Simulation summary

1. Mo3S5Se3Ta (space group Pm), uniaxial [001] strain of -0.75%: PBE+D3(BJ) lattice constant a 5.608 angstrom, b 3.238 angstrom, c-axis lattice parameter 12.15 angstrom, crystal density 6.518 g/cm³, mean nearest-neighbour distance 2.440 angstrom, minimum first-shell distance around S 2.405 angstrom
2. paraelectric LiNbO3 (space group R-3c): DFT-LDA volume per atom 10.3 Å³ per atom [lab value: volume = 10.29 Å³/atom (diffraction)]
3. CaFe4O8Zn (space group R3m): SevenNet-0 (machine-learned potential) lowest Γ-point phonon frequency excluding acoustic modes (imaginary reported as negative) 102.2 cm-1
4. Ba2ZrRuO6 (space group Fm-3m), -2% biaxial strain in the (001) plane: DFT (PBE) magnetic moment per atom 0.20 μB/atom
5. GaGe2SbTe5 (space group P3m1), +0.8% biaxial strain parallel to (0001): DFT (PBE) average DOS within approximately ±0.2 eV of the Fermi level 0.256 states/eV per atom
6. Ag2Al3Ni (space group P4/mmm), (001) in-plane biaxial strain of +1.5%, no out-of-plane cell relaxation: DFT (PBEsol) average DOS within approximately ±0.2 eV of the Fermi level 0.251 states/eV per atom, energy difference ΔE with respect to the unstrained lattice 5.780 meV per atom, mean in-plane stress σ∥ (positive = tensile) 3.885 GPa
7. CrCoNi2B4 (space group Pm), -0.75% biaxial strain in the (001) plane: DFT (PBE) lattice constant a 4.000 angstrom, b 2.972 angstrom, c-axis lattice parameter 5.420 angstrom, crystal density 7.000 g/cm³, mean nearest-neighbour distance 1.958 angstrom, minimum first-shell distance around Cr 2.133 angstrom
8. YLaSi2O7 (space group C2), on the lattice of YLuSi2O7: r2SCAN meta-GGA harmonic mean of the directional hole effective masses 1.359 m_e